h-BN (space group P63/mmc), +1.5% shear strain between [1-100] and [0001] by vdW-DF3-opt2 (remark: doubtful: the differences between the cells may be largely numerical noise or rounding; without LO-TO splitting) => highest zone-center phonon 1348 cm⁻¹; vs lab value: unstrained BN (hexagonal, AA' stacking, P63/mmc): highest zone-centre phonon 1366 cm⁻¹ (Raman spectroscopy)
Sr2Hf3S8 (space group C2/m, monoclinic) by PBEsol => lowest optical phonon at the zone centre (negative if imaginary) 58.38 cm⁻¹, mean electronic relative permittivity 6.616, long-wavelength refractive index (mean over directions) 2.572
In4AlP5 (space group Imm2) by HSE06 (remark: doubtful: it includes the strain energy of another functional's geometry) => formation energy -0.40 eV per atom
Zn3Ag3Al2 (space group P-62m, hexagonal) by r2SCAN => density 7.387 g/cm³, mean distance to the nearest neighbour 2.724 Å, lattice constant a 7.303 Å, lattice constant c 2.792 Å, mean distance from the Zn site to its 12 nearest neighbours 2.808 Å
Ca3As2P (space group P-62m, hexagonal), +0.75% uniaxial deformation along [0001] by HSE06 => calculated band gap 0.47 eV
GeSbSe3 (space group R-3, rhombohedral) by r2SCAN+D3(BJ) => lowest optical phonon at the zone centre (negative if imaginary) 32.72 cm⁻¹
In4Sn2SeS (space group I-4, tetragonal) by PET-OMAD-S (machine-learned potential) => bulk modulus 40 GPa
KRbMg3GeP4 (space group P2), -1.2% uniaxial strain along [001] by LDA => energy relative to the unstrained cell 0.375 meV/atom, uniaxial stress, positive in tension -0.424 GPa
AgHg2GaSe4 (space group I-42m, tetragonal) by PBEsol => bulk modulus 56 GPa
BaCu2O3 (space group Cmmm, orthorhombic) by HSE06 => volume 15.0 Å³ per atom
SiNH6F (space group R3m, rhombohedral) by vdW-DF3-opt1 => lowest optical phonon at the zone centre (negative if imaginary) -246.5 cm⁻¹
Ga4NP2As (space group Pmm2, orthorhombic) by HSE06 => formation energy -0.36 eV per atom
Hf2CSn (space group R-3m, rhombohedral) by r2SCAN => density of states within about 0.2 eV of the Fermi level 0.434 states/eV per atom, mean Fermi velocity 5.876 10⁵ m/s, Drude plasma energy (mean over directions) 5.350 eV, Drude plasma energy (in the basal plane) 6.138 eV, Drude plasma energy (along c) 3.245 eV, resistivity times mean free path, ρλ (mean over directions) 12.16 10⁻¹⁶ Ω m²
In5P2As3 (space group Cm, monoclinic), under 6 GPa pressure by PBEsol => lowest optical phonon at the zone centre (negative if imaginary) 38.62 cm⁻¹
Cd3Zn2Se3STe (space group Cm) by SevenNet-l3i5 (machine-learned potential) => shear modulus (Hill average) 16.64 GPa, Young's modulus (Hill average) 44.78 GPa, highest zone-centre vibration of the computed cell 273.1 cm⁻¹, energy of mixing from Cd3Zn2Se4Te and Cd3Zn2S4Te in the Imm2 structure -0.526 meV/atom, Poisson's ratio (Hill average) 0.345, longitudinal speed of sound in a polycrystal 3.676 km/s
Cs2ZrBr5I (space group I4mm), -1.6% biaxial strain in the (100) plane by HSE06 => calculated smallest direct gap 3.325 eV